First-principles data

According to PBEsol, NbFr2SeCl5 (I4mm) (-3% uniaxial strain parallel to [001]) has a static ε_r of 7.3.

At the HSE06+D3(BJ) level, Pt2SnS2TeSe3 (Cm) shows a cell volume per atom of 20.8 Å³/atom.

According to PBEsol, ThCr2Si2-type Ir2GdSi2 (+2% equibiaxial strain in (001)) has a strain perpendicular to the (001) plane of -1.269 %.

According to PBEsol, Pd3NbMg2 (P4/mmm) has a minimum optical phonon frequency ω_min at the Γ point (imaginary modes negative) of 82.76 cm⁻¹, a ρ_ph(300 K) in the ab plane of 15.05 micro-ohm cm, a phonon-limited resistivity along the c axis at 300 K of 13.01 micro-ohm cm and an electron MFP at 300 K of 11.05 nm.

At the HSEsol level, copper aluminium diselenide (P3m1) shows a cell volume per atom of 21.5 Å³/atom. Measurements on CuAlSe2 (I-42d) find a volume of 21.54 Å³/atom (diffraction).

At the HSE06 level, orthorhombic cadmium orthostannate (remark: without LO-TO splitting) shows a highest-frequency Γ mode without LO–TO splitting of 624 cm⁻¹.

At the r2SCANh level, cubic double perovskite strontium aluminum tantalate (+2% equibiaxial strain in (110)) shows a calculated minimum direct band gap of 4.824 eV.

At the PBEsol level, Mn2PtFe3 (Cmmm) (remark: doubtful) shows an E_form of -0.06 eV atom⁻¹.

According to r2SCAN, Zn2HgPI3 (Pm) (on the lattice of Zn2HgAsI3) has a ⟨d_NN⟩ of 2.511 Å and an average of the 4 shortest interatomic distances from the P site of 2.378 Å.

At the HSE06 level, ZnHfZr (I4mm) shows a density of states N(E) averaged over approximately E_F ± 0.2 eV of 0.596 states/eV per atom, an average band velocity magnitude at E_F of 4.535 10⁵ m/s, a VRH shear modulus G of 63.00 GPa, a Young's modulus E in the Hill approximation of 158.2 GPa, an elastic modulus C11 of 183.1 GPa and an elastic modulus C12 of 51.26 GPa.

According to WC, zirconium(IV) sulfide (Fd-3m) has an E_form of -1.70 eV atom⁻¹. Experiment gives ZrS2 (hexagonal, P-3m1) a formation enthalpy of -1.995 eV/atom (298 K).

At the SevenNet-0 (machine-learned potential) level, ZnSr2O3 (Immm) shows a cell volume per atom of 15.0 Å³/atom.

According to r2SCAN, RbYLuF7 (Amm2) has a calculated minimum direct band gap of 6.841 eV.

According to SG4, NiFeMn2 (Pmm2) has a minimum optical phonon frequency ω_min at the Γ point (imaginary modes negative) of 146.7 cm⁻¹.

At the r2SCAN level, Sn2AlMgBa (I-4m2) (strained +1.5% in shear between [001] and [100]) shows a minimum optical phonon frequency ω_min at the Γ point (imaginary modes negative) of 45.26 cm⁻¹.

At the r2SCAN level, Au3HgTa4Zr4 (I4mm) shows a theoretical density of 13.38 g cm⁻³, a ⟨d_NN⟩ of 2.872 Å, a lattice constant a of 4.921 Å, a c-axis length of 19.26 Å and an average of the 14 shortest interatomic distances from the Hg site of 3.130 Å.

At the PET-OMAD-S (machine-learned potential) level, lead diselenide (I4/mcm) (-0.75% uniaxial strain parallel to [100]) shows a ΔE vs. the undeformed cell of 0.151 meV per atom and a uniaxial normal stress (compression negative) of -0.261 GPa.

According to PBEsol, HgBa2O2Cl2 (C2/m) has an electron effective mass m* of 0.60 m₀.

According to r2SCAN, Cu3Sc3SiSe8 (P-4) has a calculated band-gap energy of 1.37 eV.

At the MACE-MPA-0 (machine-learned potential) level, CuTiHf (P4/nmm) shows a bulk elastic modulus of 114 GPa.

At the HSE06 level, AgSr2 (I4/mcm) (remark: without LO-TO splitting) shows a highest-frequency Γ mode without LO–TO splitting of 114 cm⁻¹.

At the PBEsol level, Zn5MgTe6 (P3m1) (-0.8% equibiaxial strain in (10-10)) shows a cell volume per atom of 28.5 Å³/atom.

According to PET-OMat-S (machine-learned potential), Pb2Cs2Cl5Br (Amm2) has a cell volume per atom of 37.8 Å³/atom.

According to HISS, Ba2KO6At (R-3) has a calculated minimum direct band gap of 4.679 eV, a directionally averaged hole effective mass (harmonic mean) of 1.978 m₀, an elastic modulus C11 of 98.65 GPa, an elastic modulus C12 of 51.10 GPa, an elastic modulus C13 of 36.38 GPa and an elastic modulus C33 of 104.5 GPa.